Calculated properties

CaAg2GaS4 [I-42m] by PBEsol -> C33 79.26 GPa, C44 12.72 GPa, VRH Poisson's ratio 0.355, vL (polycrystal) 4.345 km s⁻¹, transverse elastic wave velocity in the polycrystal 2.058 km s⁻¹, Debye temperature derived from elastic moduli 253.4 K
Au2In3Ag [R3m] by PBEsol -> C33 107.9 GPa, C44 12.20 GPa, polarization-averaged intraband plasma energy 7.019 eV, basal-plane Drude plasma energy ħω_p 7.253 eV, c-axis Drude plasma frequency 6.528 eV, directionally averaged resistivity–mean free path product 11.81 10⁻¹⁶ Ω m²
alpha-quartz silicon dioxide [P3221, #154] by PBEsol -> C33 88.44 GPa, C44 52.42 GPa, vL (polycrystal) 5.646 km s⁻¹, transverse elastic wave velocity in the polycrystal 3.914 km s⁻¹, Debye temperature derived from elastic moduli 540.3 K; vs measured: C33 107.1 GPa (alpha quartz, single crystal), C44 58.2 GPa (α quartz, single crystal), longitudinal speed of sound 5970 m/s, or 5.97 km/s (quartz, mean over crystal orientations), transverse speed of sound 4.09 km/s (295 K, Voigt-Reuss-Hill average of measured elastic constants), Debye temperature 574 K (low quartz, from elastic constants, from averaged shear and compressional velocities)
PbGaAlTe4 [P4/nbm, #125] by LDA -> C33 80.51 GPa, C44 21.15 GPa, VRH Poisson's ratio 0.279, vL (polycrystal) 3.035 km s⁻¹, transverse elastic wave velocity in the polycrystal 1.680 km s⁻¹, Debye temperature derived from elastic moduli 178.6 K
AlGaSnI6 [R3] by PBEsol+D3(BJ) -> C33 31.61 GPa, C44 8.80 GPa, Γ-point frequency of the computational cell's topmost phonon branch 384.9 cm^-1, VRH Poisson's ratio 0.311
Cs2PbS2O8 [R-3m] by PBEsol -> C33 34.12 GPa, C44 18.97 GPa, Γ-point frequency of the computational cell's topmost phonon branch 1134 cm^-1, VRH Poisson's ratio 0.336, vL (polycrystal) 2.940 km s⁻¹, transverse elastic wave velocity in the polycrystal 1.460 km s⁻¹
LaSc3O6 [R-3, #148] by PBEsol -> C33 188.3 GPa, C44 50.12 GPa, VRH Poisson's ratio 0.292, vL (polycrystal) 7.120 km s⁻¹, transverse elastic wave velocity in the polycrystal 3.858 km s⁻¹, Debye temperature derived from elastic moduli 534.5 K
TaNb2MoP4 [P3m1, #156] by PBEsol -> C33 437.9 GPa, C44 200.4 GPa, VRH Poisson's ratio 0.240, vL (polycrystal) 6.968 km s⁻¹, transverse elastic wave velocity in the polycrystal 4.076 km s⁻¹, Debye temperature derived from elastic moduli 543.6 K
Ca2RhNiGe2 [P-4m2, #115] by PBEsol -> C33 73.98 GPa, C44 38.47 GPa, polarization-averaged intraband plasma energy 3.619 eV, basal-plane Drude plasma energy ħω_p 3.764 eV, c-axis Drude plasma frequency 3.307 eV, directionally averaged resistivity–mean free path product 13.07 10⁻¹⁶ Ω m²
LiMgSeCl [R3m, #160] by PBEsol -> C33 44.17 GPa, C44 8.15 GPa, VRH Poisson's ratio 0.353, vL (polycrystal) 4.222 km s⁻¹, transverse elastic wave velocity in the polycrystal 2.014 km s⁻¹, Debye temperature derived from elastic moduli 233.9 K
Ru2CuAl6 [P-3m1, #164] by PBEsol -> C33 161.0 GPa, C44 38.27 GPa, VRH Poisson's ratio 0.348, vL (polycrystal) 5.945 km s⁻¹, transverse elastic wave velocity in the polycrystal 2.868 km s⁻¹, Debye temperature derived from elastic moduli 379.0 K
La2Ni3Ge [P-6m2, #187] by PBEsol -> C33 121.2 GPa, C44 30.77 GPa, VRH Poisson's ratio 0.366, vL (polycrystal) 4.240 km s⁻¹, transverse elastic wave velocity in the polycrystal 1.950 km s⁻¹, Debye temperature derived from elastic moduli 243.4 K
La2Sc2Ge2N [I4/mmm, #139] by PBEsol -> C33 154.0 GPa, C44 34.27 GPa, VRH Poisson's ratio 0.244, vL (polycrystal) 5.146 km s⁻¹, transverse elastic wave velocity in the polycrystal 2.994 km s⁻¹, Debye temperature derived from elastic moduli 356.1 K
LaAgAs [P63/mmc, #194] by PBEsol -> C33 88.71 GPa, C44 44.87 GPa, VRH Poisson's ratio 0.287, vL (polycrystal) 4.234 km s⁻¹, transverse elastic wave velocity in the polycrystal 2.315 km s⁻¹, Debye temperature derived from elastic moduli 270.5 K
ZrMoN [P4/nmm, #129] by PBEsol -> C33 480.1 GPa, C44 114.5 GPa, VRH Poisson's ratio 0.268, vL (polycrystal) 7.338 km s⁻¹, transverse elastic wave velocity in the polycrystal 4.130 km s⁻¹, Debye temperature derived from elastic moduli 579.2 K
CsAcF4 [P4/mmm, #123] by PBEsol+SOC -> C33 78.23 GPa, C44 18.00 GPa, VRH Poisson's ratio 0.301, vL (polycrystal) 3.739 km s⁻¹, transverse elastic wave velocity in the polycrystal 1.993 km s⁻¹, Debye temperature derived from elastic moduli 242.1 K